HfTiAu8Zn6 in Cmmm (-1.2% uniaxial strain along [100]) was studied in MACE-MPA-0 (machine-learned potential), where its volume equals 16.8 Å³/atom.

Within r²SCAN, stannite Cu2ZnSiTe4 (+0.8% equibiaxial strain in (001)) is found to have a volume of 26.8 Å³/atom.

ordered Ca2AsCl0.5I0.5 in R3m, no. 160 (R3m ordered phase, 20% dissimilar pairs) was studied in MACE-MPA-0 (machine-learned potential), where its volume equals 30.5 Å³/atom.

TiMn2Fe5 intermetallic in I4/mmm, no. 139 (-3% equibiaxial strain in (001)) was studied in GGA-PBEsol (remark: doubtful: it relaxed to a cell whose proportions differ from the given one's by over 8%), where its volume equals 10.6 Å³/atom.

Within GGA-PBEsol, lithium tin fluoride (Li2SnF6) in P321, no. 150 (+1% equibiaxial strain in (10-10)) is found to have a volume of 11.7 Å³/atom.

FeSeO in P21/c, no. 14 (P = 10 GPa) was studied in SOGGA, where its volume equals 11.0 Å³/atom.

Within GGA-PBEsol, ordered MgS0.25Se0.5Te0.25 in I-42m, no. 121 is found to have a volume of 26.8 Å³/atom.

Within PET-OMat-S (machine-learned potential), Au3NbS3Se in R3m is found to have a volume of 27.4 Å³/atom.

C6H8FNTe2 in P41 was studied in rVV10, where its volume equals 11.5 Å³/atom.

TaNb2Mo13 in P4/mmm was studied in GGA-PBEsol, where its volume equals 15.7 Å³/atom.

Within HSE, Mg4Nb2O9 in P3 is found to have a volume of 10.9 Å³/atom. As measured, Mg4Nb2O9 (P-3c1) has a volume of 10.79 Å³/atom (diffraction).

ordered Ba0.75Sr0.25Mg in P4/mmm, no. 123 (uniaxial strain ε = +3% along [001]) was studied in SevenNet-l3i5 (machine-learned potential), where its volume equals 40.7 Å³/atom.